{"formula": "Ca2MgNP", "sg": "P4/mmm", "xc": "N12-SX", "calculated E_g^dir [eV]": 0.318}
{"formula": "Ge2NiPtZr2", "sg": "P-4m2, No. 115", "case": "at the lattice parameters of Ti2PtNiGe2", "xc": "PBEsol", "calculated E_g^dir [eV]": 0.797}
{"formula": "delafossite LaCuO2", "sg": "R-3m", "case": "+1% uniaxial strain along [11-20]", "xc": "HSE06", "calculated E_g^dir [eV]": 3.948, "energy relative to the unstrained structure [meV per atom]": 0.704, "σ (uniaxial, tension positive) [GPa]": 1.244}
{"formula": "HfS", "sg": "I41md", "xc": "MS1", "calculated E_g^dir [eV]": 0.202}
{"formula": "2H-AlCuO2", "sg": "P63/mmc, No. 194", "case": "under 12 GPa", "xc": "HSE06", "calculated E_g^dir [eV]": 4.021}
{"formula": "Ag2S2SiTe2Zn", "sg": "Fmm2, No. 42", "xc": "HSE06", "calculated E_g^dir [eV]": 0.970}
{"formula": "CaSnO3", "sg": "R-3", "case": "+1% biaxial strain in the (0001) plane", "xc": "HSE06", "calculated E_g^dir [eV]": 4.895}
{"formula": "BN", "sg": "F-43m", "measured": "BN (hexagonal (layered), P63/mmc): smallest direct gap 6.42 eV (film, 300 K, photocurrent excitation spectroscopy)", "xc": "mBJ", "calculated E_g^dir [eV]": 10.30}
{"formula": "2H-MoTe2", "sg": "P63/mmc, No. 194", "case": "under 2 GPa", "measured": "MoTe2 (P63/mmc) at ambient pressure: smallest direct gap 1.03 eV (room-temperature photoluminescence)", "xc": "TASK", "calculated E_g^dir [eV]": 1.175}
{"formula": "AlOPS3", "sg": "P1, No. 1", "xc": "LDA", "calculated E_g^dir [eV]": 2.889}
{"formula": "CdI4Li2", "sg": "P-42m, No. 111", "case": "ε_biax = +2.4% in the (001) plane", "xc": "LDA", "calculated E_g^dir [eV]": 2.338}
{"formula": "Sc2Se2Te", "sg": "Immm, No. 71", "case": "ε_biax = +0.5% in the (100) plane", "xc": "HSE12", "calculated E_g^dir [eV]": 2.436}
{"formula": "AlIn2N4Sc", "sg": "R3m, No. 160", "case": "(0001) in-plane biaxial strain of +2%, no out-of-plane cell relaxation", "xc": "WC", "calculated E_g^dir [eV]": 1.530}
{"formula": "NaBaLaWO6", "sg": "F-43m", "xc": "HSE06", "calculated E_g^dir [eV]": 3.956}
{"formula": "AgAuCs2Te2", "sg": "P-6m2, No. 187", "xc": "HSE06", "calculated E_g^dir [eV]": 0.290}
{"formula": "KAuSe2", "sg": "P4/mbm", "case": "-1% biaxial strain in the (100) plane", "xc": "HISS", "calculated E_g^dir [eV]": 2.405, "energy relative to the unstrained structure [meV per atom]": 1.227, "direction-averaged in-plane stress σ_ip (positive for tension) [GPa]": -0.700}